Calculated properties

compound & space group & system & theory & remark & result & experiment \\
\hline
LaPdCu4 & R3m & - & PET-OMat-S (machine-learned potential) & - & formation energy -0.28 eV atom⁻¹ & - \\
CdZnF$_4$ & - & two-dimensional (2D) nanosheet, +1.2% uniaxial strain along a shortest lattice vector & HSE06@PBE & - & ionisation energy 10.66 eV & - \\
BaCaTi$_2$O$_6$ & P4/mmm & on the lattice of BaSrTi2O6 & GGA-PBEsol & - & calculated band-gap energy 1.79 eV & - \\
HfZr$_3$O$_8$ & P-42m & +2% biaxial strain in the (001) plane, other dimensions held & HSE06@PBE & - & calculated band-gap energy 5.83 eV & - \\
K$_2$NiO$_2$ & I4/mmm & -2.4% biaxial strain in the (001) plane & SevenNet-l3i5 (machine-learned potential) & - & elastic strain energy 4.340 meV per atom; ⟨σ$_∥$⟩ (tension positive) -1.416 GPa & - \\
ScGaP$_2$O$_8$ & P-4 & -1% biaxial strain in the (001) plane & r2SCAN meta-GGA & - & electron band mass 0.67 m₀ & - \\
NiO & P42/mmc & -1% uniaxial strain along [100] & SevenNet-l3i5 (machine-learned potential) & - & elastic strain energy 0.403 meV per atom; tension-positive uniaxial stress -1.098 GPa & - \\
GeBi$_2$Te$_4$ & - & two-dimensional (2D) nanosheet & PW91 & - & calculated band-gap energy 1.00 eV & - \\
InAgO & P4/mmm & - & DFT-LDA & without LO-TO splitting & ω$_{max}$(Γ) 358 cm⁻¹ & - \\
mercury sulfide & P6$_3$mc & - & PET-MAD-S 1.6 (machine-learned potential) & - & average volume per atom 26.1 Å³ per atom & HgS (F-43m): volume = 25.05 Å³/atom (diffraction) \\
AlB$_7$N$_8$ & Cm & +2% biaxial strain in the (001) plane & CHGNet 0.3.0 (machine-learned potential) & - & average volume per atom 6.6 Å³ per atom & - \\
4H-silicon carbide & - & started as P63mc (form 1) & GFN1-xTB (tight binding) & - & relative total energy (P3m1 phase taken as zero) 9.04 meV per atom & - \\
YScN$_2$ & P4/mmm & -1.5% uniaxial strain along [100] & HSE06 hybrid DFT & doubtful: the step to a band edge, which was taken from another method's bands, may not hold here & calculated direct band gap 0.906 eV & - \\
MgZnBr$_4$ & P2/m & - & MACE-MPA-0+D3(BJ) (machine-learned potential) & - & average volume per atom 25.4 Å³ per atom & - \\
CuMnSb & I-4m2 & +1.5% biaxial strain in the (110) plane & GGA-PBEsol & - & strain perpendicular to the (110) plane -1.815 % & - \\
Pb$_2$SnTiO$_6$ & P4mm & - & GGA-PBEsol & doubtful & electron band mass 0.78 m₀ & - \\
GeSiCSn & Pmn2$_1$ & +2% uniaxial strain along [001] & PBEsol+D3(BJ) & - & average volume per atom 17.9 Å³ per atom & - \\
HfZr4O10 & I4/m & +1.5% biaxial strain in the (100) plane & SevenNet-l3i5 (machine-learned potential) & without LO-TO splitting & ω$_{max}$(Γ) 611 cm⁻¹ & - \\
Ga8As5Sb3 & Cm & +1% uniaxial strain along [001] & GGA-PBE & - & average volume per atom 26.2 Å³ per atom & - \\
CoAl$_3$ & Pm-3m & +3% uniaxial strain along [111] & MEAM (force field) & - & softest optical mode frequency at q = 0 (negative if unstable) 164.6 cm⁻¹ & - \\
Ru$_2$Rh & Cmcm & - & rSCAN & - & DOS within ~0.2 eV of E$_F$ 0.824 states/eV per atom & - \\
SnPtTe4 & P3m1 & - & DFT-LDA & - & DOS within ~0.2 eV of E$_F$ 0.410 states/eV per atom & - \\
TlAlH$_4$ & C2/c & - & SevenNet-l3i5 (machine-learned potential) & - & G$_{VRH}$ 15.99 GPa; modulus of elasticity (Hill average) 40.02 GPa; relative total energy (I4/mcm phase taken as zero) -6.31 meV per atom; Hill-averaged Poisson ratio 0.252; polycrystalline longitudinal sound velocity 3.077 km/s; S-wave velocity of the polycrystalline material 1.773 km/s & - \\
Mn5Cu3 & I4/mmm & - & MACE-MPA-0 (machine-learned potential) & not the ground state & softest optical mode frequency at q = 0 (negative if unstable) 101.1 cm⁻¹ & - \\
SnCuO$_2$ & - & two-dimensional (2D) nanosheet, +1.6% uniaxial strain along a shortest lattice vector & GGA-PBEsol & doubtful & DOS within ~0.2 eV of E$_F$ 0.278 states/eV per atom & - \\
tetragonal potassium hexafluoroantimonate & P4$_2$/mcm & - & HSE06@PBE & - & calculated band-gap energy 7.51 eV & - \\
monoclinic hafnium oxide & P2$_1$/c & -3% uniaxial strain along [100] & TPSS & - & calculated direct band gap 4.199 eV & unstrained HfO2 (monoclinic, P21/c): smallest direct gap = 5.61 eV (powder, 300 K, diffuse reflectance) \\
AlGaN$_2$ & P3m1 & -0.5% uniaxial strain along [1-100] & PBE0@PBE & - & calculated band-gap energy 4.63 eV & - \\
wurtzite zinc selenide & P6$_3$mc & +1.5% biaxial strain in the (0001) plane, other dimensions held & GGA-PBEsol & doubtful & orientationally averaged electronic relative permittivity ε$_r$,∞ 7.326; direction-averaged n(0) 2.707 & unstrained ZnSe (F-43m): electronic permittivity = 5.8, refractive index = 2.43 (IR window material) \\
Au$_6$GaSi$_2$ & P-62m & - & GGA-PBEsol & doubtful & DOS within ~0.2 eV of E$_F$ 0.357 states/eV per atom & - \\
InGaAl2N4 & Pm & - & MACE-MPA-0 (machine-learned potential) & - & formation energy -0.80 eV atom⁻¹ & - \\
WSiC$_2$ & P3m1 & P3m1 order with 38% unlike pairs & PET-OMat-S (machine-learned potential) & - & G$_{VRH}$ 76.12 GPa; modulus of elasticity (Hill average) 204.4 GPa; frequency of the highest optical mode at Γ in the computed cell 807.3 cm⁻¹; relative energy vs. P63mc ordering -27.91 meV per atom & - \\